Simulation summary

formula; space group; system; theory; remark; result; expt.
zincblende hafnium carbide; -; uniaxial strain ∥ [111]: +2.4%, transverse dimensions constant; SevenNet-l3i5+D3(BJ) (machine-learned potential); -; lowest optical phonon frequency at Γ (imaginary shown as negative) 463.2 cm^-1; -
ordered In0.4Ga0.6As; C2; uniaxial [100] strain of -1.2%; DFT-PBEsol; doubtful: the gap is so narrow that the bands may be crossed or inverted; theoretical smallest valence-to-conduction band gap at the same k-point 0.046 eV; In0.4Ga0.6As (alloy, F-43m): band gap 0.9 eV (polycrystal, direct, n-type, extrapolated to 0 K, optical absorption)
Nb3Mo3Co7; R3m; uniaxial [0001] strain of +1%; MACE-MPA-0 (machine-learned potential); -; "E_strained − E_unstrained 1.081 meV atom⁻¹; uniaxial normal stress (compression negative) 2.635 GPa"; -
TaSbO5; Pm; -4.5% biaxial strain in the (001) plane, other dimensions held; HSE06@PBE; -; theoretical band-gap energy 3.51 eV; -
MgCd2Hg3Te6; P3m1; -; DFT-r2SCAN; -; "lattice constant a 4.639 Å; lattice parameter c 22.63 Å; ρ 6.365 g/cm^3; mean nearest-neighbor separation 2.831 Å"; -
ordered Hg0.5Zn0.5S; R3m; (0001) biaxial strain, ε = +2%; PET-OMat-S (machine-learned potential); -; mean atomic volume 24.1 Å^3/atom; -
TlAlPAs; R3m; -; DFT (LDA); -; ΔEf -0.12 eV per atom; -
ScGaSe2Te; R3m; on the lattice of AsGaSe2Te; PBE+D3(BJ); -; "mean nearest-neighbor separation 2.663 Å; mean bond length between the Sc site and its 6 nearest neighbours 2.711 Å"; -
WMoGe2Si2; Cmmm; +2.25% shear strain between [100] and [010]; PET-OMAD-S (machine-learned potential); -; "E_strained − E_unstrained 3.229 meV atom⁻¹; stress in shear 3.304 GPa"; -
SnPtS4; P2/m; -; PBE+D3(BJ); -; "ρ 6.095 g/cm^3; mean nearest-neighbor separation 2.430 Å; lattice constant a 5.300 Å; b-axis length 3.632 Å; lattice parameter c 6.257 Å; conventional unit cell angle β 90.77 degrees"; -
ThRu2Sn2; I4/mmm; -; DFT-PBEsol; -; mean atomic volume 21.1 Å^3/atom; -
Ga6AsN5; P31m; (0001) biaxial strain, ε = -0.8%; HSE06@PBE; -; theoretical smallest valence-to-conduction band gap at the same k-point 1.843 eV; -
TaTiCN; R3m; -; DFT-PBEsol; -; ΔEf -1.23 eV per atom; -
In2Al4N5P; P3m1; -; DFT-PBEsol; -; mean atomic volume 13.5 Å^3/atom; -
wurtzite GaN; P63mc; +3% biaxial strain in the (0001) plane; HSE06@PBE; -; theoretical band-gap energy 2.77 eV; unstrained GaN (wurtzite, P63mc): band gap 3.4 eV (optical)
hcp Fe; P63/mmc; +1.5% biaxial strain in the (0001) plane; r2SCAN+rVV10; -; "average DOS within approximately ±0.2 eV of the Fermi level 1.186 states/eV per atom; mean carrier speed at the Fermi energy 3.728 10⁵ m/s; E_strained − E_unstrained 8.951 meV atom⁻¹; ⟨σ∥⟩ (tension positive) 9.755 GPa"; -
orthorhombic PtSi; Pnma; -; DFT-PBEsol; -; mean atomic volume 14.9 Å^3/atom; volume 14.79 Å³/atom (diffraction)
rocksalt niobium carbide; Fm-3m; -; DFT-PBE; -; bulk modulus 302 GPa; bulk modulus 320 GPa (298 K, isothermal)
MnFePt6; P4/mmm; uniaxial [110] strain of +1%; DFT-PBEsol; -; "average DOS within approximately ±0.2 eV of the Fermi level 0.825 states/eV per atom; spin polarization near EF -5.93 %; maximum site-projected spin moment 3.721 μB; E_strained − E_unstrained 1.223 meV atom⁻¹; uniaxial normal stress (compression negative) 2.738 GPa"; -
beta-tungsten diphosphide; -; uniaxial [010] strain of +1%; DFT-PBE; -; "average DOS within approximately ±0.2 eV of the Fermi level 0.188 states/eV per atom; E_strained − E_unstrained 1.709 meV atom⁻¹; uniaxial normal stress (compression negative) 3.641 GPa"; -
AuGaSe2; P3m1; -; PET-MAD-S 1.6 (machine-learned potential); -; "elastic tensor component C11 29.54 GPa; elastic tensor component C12 15.54 GPa; elastic tensor component C13 -1.83 GPa; elastic tensor component C33 66.45 GPa; elastic tensor component C44 -8.02 GPa"; -
TaPtS4; P2/m; under 2 GPa; DFT (LDA); -; average DOS within approximately ±0.2 eV of the Fermi level 0.558 states/eV per atom; -
Ti6TaVC4; Cm; under 6 GPa; DFT-PBE; -; mean atomic volume 12.6 Å^3/atom; -
clausthalite (lead selenide); -; -; optB88-vdW; -; mean atomic volume 31.0 Å^3/atom; volume 28.67 Å³/atom (298 K, diffraction)